First-principles data

TaSbO<sub>5</sub> (I4mm, no. 107)
functional: LDA+U
remark: without LO-TO splitting
maximum zone-center phonon frequency (no LO-TO splitting): 1017 cm^-1

EuGe2-type CaSi<sub>2</sub> (P-3m1, no. 164), -0.75% biaxial strain in the (11-20) plane
functional: PBEsol
remark: without LO-TO splitting
maximum zone-center phonon frequency (no LO-TO splitting): 441 cm^-1
expt.: unstrained CaSi2 (layered Zintl phase, R-3m): highest zone-centre phonon 415 cm⁻¹ (powder, Raman spectroscopy)

2H-WTe<sub>2</sub>
functional: rev-vdW-DF2
remark: without LO-TO splitting
maximum zone-center phonon frequency (no LO-TO splitting): 235 cm^-1

YSi2VO8 (I-4m2)
functional: SevenNet-l3i5 (machine-learned potential)
remark: without LO-TO splitting
maximum zone-center phonon frequency (no LO-TO splitting): 1023 cm^-1

RuRh3Co2 (C2/m)
functional: SevenNet-l3i5 (machine-learned potential)
remark: without LO-TO splitting
maximum zone-center phonon frequency (no LO-TO splitting): 238 cm^-1

Sr<sub>2</sub>WReO<sub>6</sub> (Fm-3m, no. 225)
functional: MACE-MPA-0 (machine-learned potential)
remark: without LO-TO splitting
maximum zone-center phonon frequency (no LO-TO splitting): 582 cm^-1

cubic perovskite BaMoO<sub>3</sub>, at 20 GPa
functional: WC
remark: without LO-TO splitting
maximum zone-center phonon frequency (no LO-TO splitting): 708 cm^-1

SiGe (P-3m1, no. 164)
functional: PET-OMat-S (machine-learned potential)
remark: without LO-TO splitting
maximum zone-center phonon frequency (no LO-TO splitting): 466 cm^-1
expt.: Si0.5Ge0.5 (diamond-type random alloy, Fd-3m): highest zone-centre phonon 490 cm⁻¹ (film, 300 K, Raman scattering)

LiAsSe<sub>2</sub> (C2/m, no. 12), started as C2/m
functional: PBEsol
remark: without LO-TO splitting
maximum zone-center phonon frequency (no LO-TO splitting): 263 cm^-1

GeSiC<sub>2</sub> (P-4m2, no. 115), -0.75% biaxial strain in the (001) plane
functional: PBE
remark: without LO-TO splitting
maximum zone-center phonon frequency (no LO-TO splitting): 774 cm^-1

CdCl<sub>2</sub> (R-3m, no. 166), +1.5% uniaxial strain along [1-100]
functional: LDA
remark: without LO-TO splitting
maximum zone-center phonon frequency (no LO-TO splitting): 237 cm^-1

AlIn<sub>3</sub>PSb<sub>3</sub> (R3m, no. 160)
functional: LDA
remark: without LO-TO splitting
maximum zone-center phonon frequency (no LO-TO splitting): 356 cm^-1

rocksalt PbSe (Fm-3m, no. 225)
functional: PET-OMat-S (machine-learned potential)
remark: without LO-TO splitting
maximum zone-center phonon frequency (no LO-TO splitting): 26 cm^-1
expt.: zone-centre TO phonon 44 cm⁻¹ (NaCl type, 77 K)

wurtzite BP, +3% uniaxial strain along [11-20]
functional: RPBE
remark: without LO-TO splitting
maximum zone-center phonon frequency (no LO-TO splitting): 795 cm^-1
expt.: unstrained BP (zinc blende, F-43m): highest zone-centre phonon 794 cm⁻¹ (300 K, Raman scattering)

AlSb (Pmmn, no. 59), -1.6% biaxial strain in the (100) plane
functional: SevenNet-0 (machine-learned potential)
remark: doubtful; without LO-TO splitting
maximum zone-center phonon frequency (no LO-TO splitting): 159 cm^-1
expt.: unstrained AlSb (F-43m): highest zone-centre phonon 319 cm⁻¹ (infrared reststrahlen reflectivity)

AuBr (P4<sub>2</sub>/ncm, no. 138), -4.5% uniaxial strain along [100], other dimensions held
functional: PBE+D3(BJ)
remark: without LO-TO splitting
maximum zone-center phonon frequency (no LO-TO splitting): 242 cm^-1

β-SiC, +3% biaxial strain in the (001) plane, other dimensions held
functional: Tersoff (force field)
remark: without LO-TO splitting
maximum zone-center phonon frequency (no LO-TO splitting): 920 cm^-1
expt.: unstrained SiC (3C (zinc blende), F-43m): highest zone-centre phonon 797.5 cm⁻¹ (292 K, FTIR reflectance)

InAlSb2 (P3m1), +2% uniaxial strain along [11-20]
functional: PET-OMAD-S (machine-learned potential)
remark: without LO-TO splitting
maximum zone-center phonon frequency (no LO-TO splitting): 296 cm^-1

MoSTe (R3m, no. 160)
functional: LDA
remark: without LO-TO splitting
maximum zone-center phonon frequency (no LO-TO splitting): 422 cm^-1

Ga4P3Sb (Amm2)
functional: PBE
remark: without LO-TO splitting
maximum zone-center phonon frequency (no LO-TO splitting): 359 cm^-1

cubic SrTiO3 (Pm-3m)
functional: PBE
remark: without LO-TO splitting
maximum zone-center phonon frequency (no LO-TO splitting): 509 cm^-1
expt.: highest zone-centre phonon 546 cm⁻¹ (cubic perovskite, earlier experimental reports)

HgMgSeTe (R3m, no. 160)
functional: PBE
remark: without LO-TO splitting
maximum zone-center phonon frequency (no LO-TO splitting): 232 cm^-1

HgCdSe<sub>2</sub> (P3m1, no. 156), on the lattice of HgZnSe2
functional: PET-OMat-S (machine-learned potential)
remark: without LO-TO splitting
maximum zone-center phonon frequency (no LO-TO splitting): 206 cm^-1

Zr<sub>2</sub>Mo<sub>2</sub>C<sub>3</sub>Si (P6<sub>3</sub>mc, no. 186)
functional: PBEsol
remark: without LO-TO splitting
maximum zone-center phonon frequency (no LO-TO splitting): 649 cm^-1

Li3N (P6/mmm), +2% biaxial strain in the (0001) plane, other dimensions held
functional: PBEsol
remark: without LO-TO splitting
maximum zone-center phonon frequency (no LO-TO splitting): 684 cm^-1

ScInN<sub>2</sub> (Pmmn, no. 59)
functional: PET-OMat-S (machine-learned potential)
remark: without LO-TO splitting
maximum zone-center phonon frequency (no LO-TO splitting): 544 cm^-1

MnFe (P4/mmm), -1.5% biaxial strain in the (100) plane
functional: PBEsol
remark: doubtful; without LO-TO splitting
maximum zone-center phonon frequency (no LO-TO splitting): 188 cm^-1

ThZn<sub>2</sub> (P6/mmm, no. 191)
functional: PET-MAD-S 1.6 (machine-learned potential)
remark: without LO-TO splitting
maximum zone-center phonon frequency (no LO-TO splitting): 171 cm^-1

K<sub>4</sub>ZnBiAs (R3m, no. 160), +1% biaxial strain in the (10-10) plane
functional: PBE
remark: without LO-TO splitting
maximum zone-center phonon frequency (no LO-TO splitting): 282 cm^-1

CrFeB<sub>8</sub> (P2/m, no. 10)
functional: MACE-MPA-0 (machine-learned potential)
remark: without LO-TO splitting
maximum zone-center phonon frequency (no LO-TO splitting): 839 cm^-1

NaCl-type BaO, at 1 GPa
functional: rigid-ion Morse (force field)
remark: without LO-TO splitting
maximum zone-center phonon frequency (no LO-TO splitting): 282 cm^-1
expt.: BaO (Fm-3m) at ambient pressure: highest zone-centre phonon 146 cm⁻¹ (infrared TO mode)

Zr2VC (P63/mmc)
functional: PET-OMat-S (machine-learned potential)
remark: without LO-TO splitting
maximum zone-center phonon frequency (no LO-TO splitting): 532 cm^-1